We ran GGA-PBEsol on ZrAlSe (P4/nmm) (on the lattice of ZrGaSe) and found that its average DOS within approximately ±0.2 eV of the Fermi level is 0.494 states/eV per atom, its ħω_p (directional average) is 4.195 eV, its free-carrier plasma energy in the ab plane is 4.810 eV, its Drude ħω_p (c-axis component) is 2.557 eV, its ρ_0λ averaged over transport directions is 17.44 10⁻¹⁶ Ω m² and its (ρλ)_ab is 14.20 10⁻¹⁶ Ω m².
When perovskite KZnF3 (Pm-3m, no. 221) (under an applied pressure of 5 GPa) is calculated with r2SCAN meta-GGA, the volume per atom is 12.6 Å3/atom. As measured, KZnF3 (Pm-3m) at ambient pressure has a volume of 13.29 Å³/atom (diffraction).
When GaAl3PAs3 (Cm) (-1% biaxial strain in the (010) plane) is calculated with PET-OMAD-S (machine-learned potential), the E(ε) − E(0) is 1.995 meV atom⁻¹ and the mean in-plane stress (negative in compression) is -1.435 GPa.
We ran PBEsol on HSE06 bands + SOC on Zn3WN4 (I-42m, no. 121) ((100) in-plane biaxial strain of -2%) and found that its orientation-averaged electron mobility at room temperature is 73.79 cm²/Vs, its mean μ_e in the strained plane at room temperature is 58.47 cm²/Vs, its out-of-plane electron mobility at room temperature under in-plane strain is 104.4 cm²/Vs, its direction-averaged hole drift mobility at room temperature is 67.68 cm²/Vs, its μ_p (∥ strained plane, avg., 300 K) is 74.19 cm²/Vs and its p-type carrier mobility at room temperature, perpendicular to the plane of applied strain is 54.66 cm²/Vs.
When TiPS (Immm, no. 71) is calculated with HISS+SOC, the volume per atom is 15.0 Å3/atom.
We ran r2SCAN meta-GGA on LaPdSi (P-6m2) (-1.2% uniaxial strain along [1-100]) and found that its volume per atom is 22.5 Å3/atom.
When ZrNb2AlC2 (P6_3/mmc, no. 194) is calculated with r2SCAN meta-GGA, the formation energy per atom is -0.78 eV atom⁻¹.
We ran GGA-PBEsol on ZrNiCu4 (F-43m, no. 216) (constrained to the ZrAuCu4 lattice) and found that its EPC constant λ is 0.176 and its mean free path of electrons at room temperature is 9.704 nm.
When IrIn6 (P4/mmm) (at 4 GPa) is calculated with HSE06 hybrid DFT, the frequency of the lowest Γ-point optical mode (negative values denote imaginary frequencies) is 38.95 cm^-1.
We ran r2SCAN meta-GGA on LaCu2Zn2 (I4/mmm, no. 139) ((110)-plane biaxial strain: +3%, cell clamped out of plane) and found that its average nearest-neighbor distance is 2.679 Å, its shortest Zn–neighbor distance in the first coordination shell is 2.557 Å and its longest center-to-vertex distance in the Zn coordination polyhedron is 2.557 Å.
When ordered In0.4Ga0.6As0.8Sb0.2 (I-4m2, no. 119) is calculated with GGA-PBEsol (remark: without LO-TO splitting), the highest optical phonon frequency at Γ is 251 cm^-1.
When ZrTiZn (P4/nmm, no. 129) is calculated with r2SCAN meta-GGA, the volume per atom is 18.1 Å3/atom.
We ran DFT-LDA on CsK2InCl6 (R3, no. 146) (remark: doubtful) and found that its hole eff. mass (directional harmonic avg.) is 4.828 mₑ.
We ran r2SCAN meta-GGA on ZrTiPt2Si2 (P-4m2) (-0.8% biaxial strain in the (100) plane) and found that its volume per atom is 17.8 Å3/atom.
When full-Heusler TiMn2Si is calculated with GGA-PBEsol, the average DOS within approximately ±0.2 eV of the Fermi level is 0.743 states/eV per atom, the mean Fermi speed is 2.388 10⁵ m/s, the spin polarization P close to the Fermi level is -85.12 % and the maximum atom-resolved spin moment is 1.103 Bohr magnetons.
When ordered Mg0.25Cd0.5Zn0.25O (Cm, no. 8) is calculated with r2SCAN meta-GGA, the lattice parameter a is 11.22 Å, the unit-cell edge length b is 3.364 Å, the cell length c is 5.948 Å, the theoretical density is 5.680 g/cm3, the average nearest-neighbor distance is 2.023 Å and the β (conventional cell) is 99.75 degrees.
We ran GGA-PBEsol on TaW3V4Ge4 (I4mm) (remark: doubtful: the cell and its end members may not have kept one structure) and found that its alloy formation enthalpy from the P4/nmm parent compounds TaVGe and WVGe is 0.565 meV atom⁻¹.
We ran r2SCAN meta-GGA on Pt3In (Cmmm, no. 65) and found that its lattice parameter a is 5.665 Å, its unit-cell edge length b is 7.532 Å, its cell length c is 3.059 Å, its theoretical density is 17.81 g/cm3 and its average nearest-neighbor distance is 2.809 Å. Experiment gives Pt3In (yixunite, Pm-3m) a density of 18.33 g/cm³.
We ran TPSS on NbSn3S8 (P-3m1, no. 164) (under an applied pressure of 0.5 GPa) and found that its average DOS within approximately ±0.4 eV of the Fermi level is 0.293 states/eV per atom.
We ran r2SCAN meta-GGA on La2ZnGe (Fm-3m) and found that its average DOS within approximately ±0.2 eV of the Fermi level is 0.649 states/eV per atom, its mean Fermi speed is 3.881 10⁵ m/s, its ħω_p (directional average) is 3.854 eV and its ρ_0λ averaged over transport directions is 19.34 10⁻¹⁶ Ω m².
When YTeF (C2/m, no. 12) is calculated with r2SCAN meta-GGA (remark: doubtful), the static ε_r is 24.1.
We ran HSE03 on Ti4In3 (P6/mmm, no. 191) and found that its calculated E_g is 0.00 eV.
When CdAs2 (I4_122, no. 98) (-2.25% uniaxial strain parallel to [110]) is calculated with PET-OMat-S (machine-learned potential), the E(ε) − E(0) is 1.900 meV atom⁻¹ and the axial stress under uniaxial loading (tensile positive) is -1.026 GPa.
We ran r2SCAN meta-GGA on RbNaS (P4/nmm, no. 129) (constrained to the CsNaS lattice) and found that its calculated lowest direct band-gap energy E_dir is 2.697 eV.
When ZrPd2Zn (P6_3/mmc, no. 194) is calculated with DFT-LDA, the average DOS within approximately ±0.2 eV of the Fermi level is 0.538 states/eV per atom.
When Y2ScInN4 (Cmmm) (at 2 GPa) is calculated with r2SCAN meta-GGA, the frequency of the lowest Γ-point optical mode (negative values denote imaginary frequencies) is 94.51 cm^-1.
When BeSe (P4/nmm) is calculated with rVV10, the volume per atom is 18.9 Å3/atom.
We ran GGA-PBEsol on NiAg7 (Fm-3m, no. 225) and found that its average DOS within approximately ±0.2 eV of the Fermi level is 0.300 states/eV per atom, its shear modulus (VRH average) is 41.46 GPa, its Hill-averaged Young's modulus is 112.4 GPa, its elastic stiffness constant C11 is 158.3 GPa, its elastic stiffness constant C12 is 114.5 GPa and its elastic stiffness constant C44 is 63.51 GPa.
We ran r2SCAN+D3(BJ) on Sb2SSeTe (P2_1/m, no. 11) and found that its lattice parameter a is 7.105 Å, its unit-cell edge length b is 4.073 Å, its cell length c is 10.33 Å, its theoretical density is 5.539 g/cm3, its average nearest-neighbor distance is 2.712 Å and its β (conventional cell) is 104.7 degrees.
We ran r2SCAN+rVV10+SOC on GeF4 (I-43m, no. 217) (under an applied pressure of 4 GPa) and found that its volume per atom is 12.6 Å3/atom. As measured, GeF4 (I-43m) at ambient pressure has a volume of 16.50 Å³/atom (diffraction).
We ran optB88-vdW on Ge4S7Te (R3m) (remark: doubtful: it includes the strain energy of another functional's geometry) and found that its formation energy per atom is -0.24 eV atom⁻¹.
We ran PET-OMAD-S (machine-learned potential) on OsSi4As4 (P1) and found that its formation energy per atom is -0.16 eV atom⁻¹.